{"compound": "Cu3Se2Te", "space_group": "P3m1, #156", "system": "+1% isotropic strain within the (0001) plane", "method": "RPBE", "density of states within about 0.4 eV of the Fermi level [states/eV per atom]": 0.354}
{"compound": "CdHg2Se3", "space_group": "P3m1, #156", "method": "mBJ", "theoretical smallest direct gap [eV]": 0.514}
{"compound": "ScLuO3", "space_group": "P21/m", "method": "LDA", "theoretical smallest direct gap [eV]": 3.870}
{"compound": "D03 Ni3Sb", "method": "LDA", "remark": "doubtful: it includes the strain energy of another functional's geometry", "energy relative to the Pmmn structure [meV/atom]": 50.75}
{"compound": "CdPbO2", "space_group": "P4mm, #99", "system": "under 6 GPa", "method": "HSE06@PBE", "theoretical band gap [eV]": 1.83}
{"compound": "MgZrCl3", "space_group": "Cmcm, #63", "method": "GGA-PBEsol", "remark": "doubtful: it includes the strain energy of another functional's geometry", "formation energy [eV/atom]": -0.95}
{"compound": "WAl", "space_group": "Cmmm", "method": "r²SCAN", "theoretical band gap [eV]": 0.00}
{"compound": "WS2", "space_group": "P6_3/mmc, #194", "system": "biaxially strained by +1.6% in the (0001) plane, cell otherwise fixed", "method": "PBE+D3(BJ)", "remark": "without LO-TO splitting", "highest zone-center phonon [cm-1]": 430, "observed": "WS2 (P63/mmc): highest zone-centre phonon = 438 cm⁻¹ (at 300 K, by infrared reflectance, on a pressed pellet)"}
{"compound": "Cd3B2Pb3C2", "space_group": "P-6m2, #187", "method": "GGA-PBE", "formation energy [eV/atom]": 1.16}
{"compound": "orthorhombic tridymite (SiO2)", "space_group": "C222_1, #20", "method": "GGA-PBEsol", "lattice constant a [Å]": 5.001, "lattice constant b [Å]": 8.875, "lattice constant c [Å]": 8.318, "density [g/cm³]": 2.162, "mean distance to the nearest neighbour [Å]": 1.615, "shortest distance from Si to its first shell of neighbours [Å]": 1.610, "observed": "a = 5.034, b = 8.755, c = 8.212 Å (diffraction, on the paper's own axes), density = 2.26 g/cm³ (α-tridymite)"}
{"compound": "cubic PbHfO3", "space_group": "Pm-3m", "method": "LAK", "volume [Å³/atom]": 14.3, "observed": "PbHfO3 (Pbam): volume = 14.12 Å³/atom (diffraction)"}
{"compound": "Cd3Ga2O6", "space_group": "R3m, #160", "method": "GGA-PBE", "volume [Å³/atom]": 13.9}
{"compound": "In3GaYN5", "space_group": "R3m, #160", "method": "BLYP", "remark": "doubtful: it includes the strain energy of another functional's geometry", "formation energy [eV/atom]": -0.38}
{"compound": "MgCdZnTe3", "space_group": "P3m1, #156", "system": "-0.5% isotropic strain within the (0001) plane", "method": "GGA-PBE", "lowest optical phonon at the zone centre (negative if imaginary) [cm⁻¹]": 28.76}
{"compound": "Mn6InGaC2", "space_group": "P4/mmm", "method": "GGA-PBE", "density of states within about 0.2 eV of the Fermi level [states/eV per atom]": 0.753, "spin polarisation near the Fermi level [%]": -42.44, "largest spin moment on one atom [μB]": 2.628}
{"compound": "omega-phase Ti", "system": "under 2 GPa", "method": "GFN1-xTB (tight binding)", "remark": "without LO-TO splitting", "highest zone-center phonon [cm-1]": 287}